Computed values

| Compound | Space group | System | Method | Remark | Result | experiment |
|---|---|---|---|---|---|---|
| Pb2CdS3 | I4/mmm | +1.5% biaxial strain in the (110) plane, other dimensions held | DFT (r2SCAN) | - | energy relative to the unstrained cell 4.071 meV/atom; mean in-plane stress, positive in tension 1.617 GPa | - |
| C2H2Cl4 | No. 14 | at 2 GPa | r²SCAN+D3(BJ) | - | longest distance from C to its first shell of neighbours 1.088 Å; change in volume -12.12 % | - |
| ordered TiPtSe2.5Te1.5 | No. 6 | - | hybrid DFT (HSE06) | - | calculated band gap 0.0 eV | - |
| ordered TlOCl0.5Br0.5 | No. 25 | - | r²SCAN+D3(BJ) | - | volume 22 Å³ per atom | - |
| CoMoWTi | No. 44 | - | DFT (r2SCAN) | - | net magnetic moment 0.4 μB per atom | - |
| TiO2(B) | C2/m | +0.5% uniaxial strain along [100] | hybrid DFT (HSE06) | - | calculated smallest direct gap 4.540 eV | unstrained TiO2 (anatase, I41/amd): smallest direct gap 3.98 eV (experiment quoted from earlier work) |
| Pd5NiSi3 | No. 119 | - | DFT (r2SCAN) | - | density 8.407 g/cm³; mean distance to the nearest neighbour 2.414 Å; lattice constant a 4.012 Å; lattice constant c 16.57 Å; mean distance from the Ni site to its 4 nearest neighbours 2.381 Å | - |
| ordered Zr0.5Ti0.5Si0.75Ge0.25Te | No. 9 | - | DFT-PBEsol | - | formation energy -0.8 eV per atom | - |
| ordered Mg0.25Zn0.75S0.25Te0.75 | No. 38 | -1% uniaxial strain along [100] | TPSSh | - | calculated band gap 1.3 eV | - |
| Cd4Hg3S6Se | R3m | - | hybrid DFT (HSE06) | - | calculated smallest direct gap 0.668 eV | - |
| R-Nb2O5 | - | +0.75% biaxial strain in the (100) plane | hybrid DFT (HSE06) | - | mean electron effective mass 0.70 electron masses | Nb2O5 (α): electron mass 4 m_e (oxygen-deficient, n-type, Seebeck effect) |
| MnCoNbSi2 | I-4m2 | - | DFT (LDA) | not the ground state; doubtful; without LO-TO splitting | highest zone-center phonon frequency 534 cm⁻¹ | - |